Simulation summary

| compound | symmetry | system | theory | remark | result | experiment |
|---|---|---|---|---|---|---|
| wurtzite CdTe | - | - | HSEsol | - | calculated minimum direct band gap 1.551 eV | CdTe (P63mc): band gap = 1.47 eV (film, UV-Vis absorption) |
| Li3NaB2F10 | #12 | - | hybrid DFT (HSE06) | - | calculated band gap 9.8 eV | - |
| Bi2WO6 | Aea2 | at 8 GPa | DFT (r2SCAN) | - | unit-cell edge length a 5.417 Å; b-axis lattice constant 15.82 Å; c lattice constant 5.375 Å; mass per unit volume 10.06 g/cm3; avg. NN distance r_NN 1.988 Å; longest W–X distance (X = first-shell neighbor) 1.858 Å | Bi2WO6 (Aea2): a = 5.461 Å (nanostructure, powder XRD, on the paper's own axes); Bi2WO6 (Pca21) at ambient pressure: density = 9.5 g/cm³ |
| PtNb2Ta2 | #8 | +1.2% uniaxial strain parallel to [010] | HISS | - | average volume per atom 17 Å3/atom | - |
| cubic perovskite HgCsF3 | - | - | DFT (r2SCAN) | doubtful | calculated band gap 1.2 eV | - |
| hexagonal Ga2S3 | #169 | (11-20) plane strained biaxially by +1% | DFT (PBEsol) | - | average volume per atom 22 Å3/atom | unstrained Ga2S3 (Cc): volume = 21.34 Å³/atom (294 K, diffraction) |
| Pd | - | +3.6% uniaxial strain parallel to [110] | MACE-MPA-0 (machine-learned potential) | - | total energy per atom referenced to zero strain 6.107 meV/atom; uniaxial stress (+ tensile, − compressive) 3.120 GPa | - |
| beta-HgCu2I4 | - | [001] axis strained by +3%, remaining dimensions unchanged | DFT (LDA) | - | lowest optical phonon frequency at Γ (imaginary shown as negative) 39.86 cm-1 | - |
| Cd2Mg5S7 | R3m | - | DFT (r2SCAN) | - | θ_D from the mean sound velocity 306.0 K | - |
| Ir2MnTa | #123 | - | HSEsol | doubtful: it relaxed to a cell whose proportions differ from the given one's by over 8% | average volume per atom 15 Å3/atom | - |
| NbSe2IBr | #2 | - | rVV10 | - | average volume per atom 29 Å3/atom | - |
| TaMoPt2Al4 | Pmmm | - | r²SCAN+SOC | - | calculated band gap 0.0 eV | - |
| AlN | - | +1% uniaxial strain parallel to [0001] | revTPSS | - | total energy per atom referenced to zero strain 1.005 meV/atom; uniaxial stress (+ tensile, − compressive) 3.228 GPa | - |
| HfV4 | C2/m | - | DFT (PBEsol) | - | θ_D from the mean sound velocity 216.4 K | - |
| SnCo2Nb | #225 | - | hybrid DFT (HSE06) | without LO-TO splitting | highest-frequency Γ mode without LO–TO splitting 214 cm-1 | - |
| AlGaAg2O4 | #58 | - | DFT (r2SCAN) | doubtful | isotropic average of the lattice thermal conductivity tensor at room temperature 22.00 W/mK; average κ_L at room temperature (isotopically pure) 22.34 W/mK | - |